Calculated properties

Crystal & Space group & Case & observed & Method & Result \\
\hline
NbHf$_{2}$C$_{2}$N & P3m1 & - & - & PET-MAD-S 1.6 (machine-learned potential) & volume 12 Å³ per atom \\
V$_{2}$In$_{2}$O$_{3}$S$_{3}$ & C2 & - & - & CHGNet 0.3.0 (machine-learned potential) & volume 18 Å³ per atom \\
wurtzite GaP & P63mc & - & GaP (F-43m): density = 4.14 g/cm³; GaP (P63mc): a = 3.842, c = 6.335 Å (nanostructure, synchrotron X-ray diffraction) & GGA-PBEsol & density 4.167 g/cm³; mean distance to the nearest neighbour 2.351 Å; lattice constant a 3.831 Å; lattice constant c 6.314 Å; mean distance from the P site to its 4 nearest neighbours 2.353 Å \\
CrTaTe4 & P2/m & - & - & rev-vdW-DF2 & lattice constant a 6.424 Å; lattice constant b 3.731 Å; lattice constant c 6.656 Å; density 7.738 g/cm³; mean distance to the nearest neighbour 2.726 Å; β of the conventional cell 90.11 ° \\
AlGaInP$_{3}$ & P3m1 & -2% isotropic strain within the (0001) plane & - & GW (G0W0 from PBEsol) & calculated smallest direct gap 1.788 eV \\
hexagonal chromium disilicide & - & +3% strain along the [0001] axis, no transverse cell relaxation & - & GGA-PBEsol & mean distance to the nearest neighbour 2.507 Å; shortest distance from Cr to its first shell of neighbours 2.509 Å; longest distance from Cr to its first shell of neighbours 2.524 Å \\
ordered W$_{0.5}$Mo$_{0.5}$S$_{2}$ & P$\bar{6}$m2 & +2.4% strain along the [11$\bar{2}$0] axis, no transverse cell relaxation & unstrained W0.5Mo0.5S2 (alloy, P63/mmc): smallest direct gap = 1.86 eV (300 K, A exciton transition energy, exciton binding not added) & PBE+D3(BJ) & calculated smallest direct gap 1.423 eV \\
GaInS$_{3}$ & R$\bar{3}$ & - & - & GGA-PBE & density 4.506 g/cm³; mean distance to the nearest neighbour 2.468 Å; lattice constant a 6.415 Å; lattice constant c 17.41 Å; mean distance from the S site to its 4 nearest neighbours 2.576 Å \\
W$_{2}$NbTaSe$_{8}$ & Pmm2 & - & - & r²SCAN+D3(BJ) & calculated band gap 0.0 eV \\
NbZr$_{2}$N$_{3}$ & I4/mmm & - & - & GGA-PBE & density of states within about 0.2 eV of the Fermi level 0.404 states/eV per atom \\
In$_{3}$AsSb$_{2}$ & Cc & P1 ordering, 56% unlike pairs & - & GGA-PBE & volume 34 Å³ per atom \\
GaNi$_{2}$As & Pmc2$_{1}$ & strained +1.5% in shear between [010] and [001] & - & vdW-DF-C09 & calculated band gap 0.0 eV \\
LiSnN & P63mc & - & - & HSE06@PBE & calculated band gap 1.4 eV \\
Ru$_{3}$Ta & Pm$\bar{3}$m & +1.5% strain along the [110] axis, no transverse cell relaxation & - & GGA-PBEsol & density of states within about 0.2 eV of the Fermi level 1.123 states/eV per atom; mean Fermi velocity 4.774 10⁵ m/s; energy relative to the unstrained cell 4.948 meV/atom; uniaxial stress, positive in tension 7.449 GPa \\
SnNa$_{4}$O$_{3}$ & Cc & - & - & MACE-MPA-0 (machine-learned potential) & formation energy -1.5 eV per atom \\
YLuSi2O7 & C2/m & -1.5% biaxial strain in the (100) plane & - & AM05 & calculated smallest direct gap 5.001 eV \\